Simulation summary

formula; symmetry; theory; result; experiment
CaMgCoH₆; P4/nmm, #129; r2SCAN; "flat-surface solar absorptance 69 %; light transmittance τ_v of a layer of thickness 200 nm under daylight illumination 3 %; negative of the ratio of the real to the imaginary part of the permittivity at 555 nm 0.00; optical reflectivity at a wavelength of 555 nm 15 %"; -
Ba₃Al₂Sb₄; Pnnm, #58; r2SCAN; "D_calc 4.76 g/cc; signed distance to the hull of all other phases (positive above) 40 meV atom⁻¹; crystal binding energy relative to isolated atoms 3.52 eV per atom"; -
Na₂S₃; Cmc2₁, #36; r2SCAN+rVV10; calculated direct band gap 1.57 eV; -
HgMo₃Te₂Se₄; P6̄m2, #187; r2SCAN+rVV10; total magnetic moment per atom 0.0 μB/atom; -
Ti₅Ge₃; P6₃/mcm, #193; r2SCAN; enthalpy of formation -0.8 eV per atom; formation enthalpy -558 kJ/mol (give or take 0.052, by the third law with an estimated entropy, at 298 K, by Knudsen effusion mass spectrometry)
AlAs; P6₃mc, #186; r2SCAN; "G 44 GPa; Young's modulus of elasticity 111 GPa"; AlAs (F-43m): shear modulus 44 GPa, Young's modulus 116 GPa
LiZnTiWO₆; P1̄, #2; r2SCAN+rVV10; "D_calc 6.47 g/cc; signed distance to the hull of all other phases (positive above) 43 meV atom⁻¹; crystal binding energy relative to isolated atoms 5.87 eV per atom"; -
Cs16Pb4Hf3O12; P-43n; HSE06; calculated band gap 2.3 eV; -